Crystal  Symmetry  System  Functional  Volume [Å³ per atom]  measured
TiO2-II  Pbcn  +2% biaxial strain in the (100) plane  GFN1-xTB (tight binding)  9.4  unstrained TiO2 (P42/mnm): volume = 10.38 Å³/atom (diffraction)
La$_{4}$Sb$_{2}$O$_{3}$  #187  -  SevenNet-0 (machine-learned potential)  25.3  -
WS$_{3}$  #221  -  PBEsol  24.9  -
V$_{2}$RuFe  #123  -  CHGNet 0.3.0 (machine-learned potential)  12.8  -
CoNiCuSn  #11  -  MACE-MPA-0 (machine-learned potential)  13.3  -
PtSn$_{4}$  #68  -  rSCAN  24.0  volume = 23.39 Å³/atom (diffraction)
W$_{5}$Mo  #65  -  PBE  16.1  -
Ga$_{3}$PNSb  #44  -  PBE+D4  19.4  -
D022 NbGa$_{3}$  -  pressure: 5 GPa  PBE  15.5  NbGa3 (I4/mmm) at ambient pressure: volume = 15.65 Å³/atom (293 K, diffraction)
ordered ZnS$_{0.75}$Se$_{0.25}$  #6  uniaxially strained by +1.5% along [001]  LDA  19.4  -
Nb$_{2}$RuIrO$_{8}$  #65  uniaxially strained by +1.5% along [010]  PBE  11.6  -
PbNb$_{2}$O$_{6}$  #146  -  PBEsol  13.5  PbNb2O6 (R3m): volume = 13.62 Å³/atom (diffraction)
NaZn$_{2}$Al$_{2}$  #139  -  PET-OMat-S (machine-learned potential)  19.9  -
AgAu$_{3}$Se$_{2}$  #166  -  PBEsol  19.8  -
β-Si3N4  P63/m  -  SevenNet-l3i5 (machine-learned potential)  10.6  volume = 10.40 Å³/atom (295 K, diffraction)
GeSc2Se2Te2  Imm2  at 3 GPa  MACE-MPA-0 (machine-learned potential)  25.3  -